Simulation summary

MACE-MPA-0 (machine-learned potential) gives Hg3SeTe2 in P3m1, #156 an energy of formation of -0.2 eV per atom.
r2SCAN meta-GGA predicts that TiP in P63/mmc (remark: doubtful: it includes the strain energy of another functional's geometry) has an energy of formation of -1.2 eV per atom. Experimentally, it has a formation enthalpy of -283 kJ/mol (hexagonal, 298 K).
PET-OMat-S (machine-learned potential) gives Ti3Pd5 in P4/mmm, #123 an energy of formation of -0.6 eV per atom.
DFT-LDA predicts that ordered Mg0.5Cd0.5In0.5Ga1.5O4 in R3m, #160 (remark: doubtful: it includes the strain energy of another functional's geometry) has an energy of formation of -2.0 eV per atom.
r2SCAN meta-GGA predicts that Cd3Sn2CuO6 in P4mm, #99 (remark: doubtful: it includes the strain energy of another functional's geometry) has an energy of formation of -0.9 eV per atom.
SCAN predicts that ordered PbHf0.5Ti0.5O3 in P4/mmm, #123 (remark: doubtful: it includes the strain energy of another functional's geometry) has an energy of formation of -2.7 eV per atom.
WC predicts that alpha-CsPbI3 in Pm-3m (remark: doubtful: it includes the strain energy of another functional's geometry) has an energy of formation of -1.2 eV per atom. Experiment gives CsPbI3 (Pnma) a formation enthalpy of -538.9 kJ/mol, or -1.117 eV/atom (solution calorimetry in DMSO).
r2SCAN meta-GGA gives ZrP2 in Pnma (remark: doubtful: it includes the strain energy of another functional's geometry) an energy of formation of -1.1 eV per atom.
r2SCAN meta-GGA gives KScZr2O6 in P4/mmm, #123 an energy of formation of -3.1 eV per atom.
MACE-MPA-0+D3(BJ) (machine-learned potential) predicts that AsSbSeTe2 in R3m, #160 has an energy of formation of -0.1 eV per atom.
rev-vdW-DF2 predicts that NbPtS4 in P2/m, #10 (remark: doubtful: it includes the strain energy of another functional's geometry) has an energy of formation of -0.7 eV per atom.
DFT (PBEsol) predicts that Ag3Bi in P-6m2, #187 has an energy of formation of 0.2 eV per atom.